C5H10N7NaO2 (P-1): calculated and measured properties

### Volume
| source | value | notes |
|---|---|---|
| r2SCAN+rVV10 | 9.07 Å³/atom | calculated |
| lab | 9.58 Å³/atom | 178 K, diffraction |